Simulation summary

akimotoite (MgSiO3) (space group R-3), +4.5% uniaxial strain along [0001], other dimensions held / r2SCAN+D4 / calculated energy gap 6.5 eV; vs measured: unstrained MgSiO3 (enstatite, Pbca): band gap = 8.8 eV (300 K, normal-incidence specular reflectance)
rhombohedral ordered Sn₀.₂₅Ge₀.₇₅ (space group #166) / HSE / calculated energy gap 0.0 eV
trigonal Ga₂AlP₂Sb (space group #156), at 1.5 GPa / HSE / calculated energy gap 0.6 eV
orthorhombic CaMg₂CdO₄ (space group #65) / LC-ωPBE / calculated energy gap 9.3 eV
Mg3Sc4Ru (space group P4/mmm) / PBEsol+SOC / calculated energy gap 0.0 eV
D022 vanadium trialuminide (space group #139), +4.5% [100]/[001] shear strain / HSE / calculated energy gap 0.0 eV
alpha-tin monosulfide, under uniaxial strain of -2.25% in the [010] direction, other dimensions fixed / B3PW91 / calculated energy gap 1.7 eV; vs measured: unstrained SnS (Pnma): band gap = 1.1 eV
rhombohedral Na₄ZnAs₂ (space group #166) / AK13 / calculated energy gap 2.7 eV
orthorhombic calcium zirconate / HSE / calculated energy gap 5.6 eV
tetragonal zirconium silicate (ZrSiO₄) (space group #119) / rSCAN / calculated energy gap 3.8 eV; vs measured: ZrSiO4 (I41/amd): band gap = 7.1 eV (estimate from synchrotron-excited luminescence spectra)
tetragonal CaLi₂AlS₄ (space group #121) / r²SCAN / calculated energy gap 0.0 eV
monoclinic AgRbBi₂S₄ (space group #5) / HSE / calculated energy gap 1.9 eV